- tetrataenite (NiFe): PBEsol net magnetic moment 1.6 μB/atom; vs experiment: NiFe (alloy, Fm-3m): saturation moment per atom = 1.64 μB (magnetic induction)
- Zr₃NbO₈ (I4/mmm), at 1.5 GPa: r2SCAN density of states within about 0.4 eV of the Fermi level 0.337 states/eV per atom
- YGaIn₂N₄ (Pm), at 1.5 GPa: PBEsol mean electron effective mass 0.12 m_e
- ordered Hf₁.₅Zr₁.₅N₂ (C2/m): PBE shortest distance from Zr to its first shell of neighbours 2.283 Å, longest distance from Zr to its first shell of neighbours 2.295 Å